open-framework Si (Si24) | DFT (LDA) | min. optical phonon freq. at Γ (imag. as negative): 55.18 1/cm
cubic FeCoAl2 (Fm-3m) | DFT-PBE | Voigt-Reuss-Hill Poisson ratio ν_VRH: 0.229 | speed of sound (longitudinal, polycrystalline): 7.523 km s⁻¹ | S-wave velocity of the polycrystalline material: 4.460 km s⁻¹ | θ_D^el: 648.0 K
hexagonal Ni6TaGeSi (P-6) | DFT-r2SCAN (remark: doubtful: it includes the strain energy of another functional's geometry) | formation energy: -0.23 eV atom⁻¹
Al2B3N5 (Fmm2) | HSE06@PBE | computed band gap: 3.74 eV
monoclinic W4Se7Te (Pm), (001) plane strained biaxially by -1.6% | r²SCAN+D3(BJ) | lattice constant a: 5.666 Å | b-axis length: 3.274 Å | c lattice constant: 13.36 Å | theoretical density: 9.483 g/cc | average nearest-neighbour interatomic distance: 2.536 Å | shortest Te–neighbor distance in the first coordination shell: 2.697 Å
Hg4Zn4S7Se (P3m1) | HSE06@PBE | computed band gap: 1.01 eV
monoclinic MgZnO2 (Cm) | PBE0 | computed smallest direct gap: 4.377 eV; vs lab value: MgZnO2 (alloy, P63mc): band gap 4.5 eV (film)
Sb2Se2Te, 2D sheet, +0.75% in-plane uniaxial strain perpendicular to the shortest lattice vector | r²SCAN+D4 | electron affinity (EA): 4.70 eV
orthorhombic MnFePtNi (Pmmm) | DFT-PBEsol | average volume per atom: 12.3 Å^3/atom
In3AlGa2Se6, sheet, +2.4% biaxial strain in its plane | rVV10 | m_h* (harmonic average over directions): 2.100 m_0 | E(ε) − E(0): 8.454 meV atom⁻¹ | mean in-plane 2D stress (positive = tensile): 1.568 N/m
tetragonal MgSnO2 (P4/nmm) | DFT-PBE | average volume per atom: 15.7 Å^3/atom
cubic Ni (Im-3m) | CHGNet 0.3.0 (machine-learned potential) | average volume per atom: 10.8 Å^3/atom; vs lab value: Ni (Fm-3m): volume 10.94 Å³/atom (diffraction)
hexagonal MgSiN2 (P-6m2) | DFT-r2SCAN | theoretical density: 2.561 g/cc | average nearest-neighbour interatomic distance: 1.854 Å | lattice constant a: 3.211 Å | c lattice constant: 5.841 Å | mean Mg-site bond distance (CN = 3): 1.854 Å; vs lab value: MgSiN2 (Pna21): density 3140 kg/m³ (ceramic, 300 K)
rhombohedral Al2CS (R3m), [1-100] axis strained uniaxially by +1% | DFT-PBEsol (remark: without LO-TO splitting) | top zone-centre optical mode: 729 1/cm
trigonal Cu2InGaO4 (P-3m1) | DFT-PBEsol | elastic constant C33: 414.1 GPa | elastic constant C44: 22.62 GPa | Voigt-Reuss-Hill Poisson ratio ν_VRH: 0.364 | speed of sound (longitudinal, polycrystalline): 5.671 km s⁻¹ | S-wave velocity of the polycrystalline material: 2.624 km s⁻¹ | θ_D^el: 381.2 K
monoclinic W2Mo2Te5SSe2 (Cm), (100) plane strained biaxially by +1.2% | r²SCAN+rVV10 | m_h* (harmonic average over directions): 1.135 m_0 | E(ε) − E(0): 3.766 meV atom⁻¹ | mean biaxial stress (tension positive): 2.117 GPa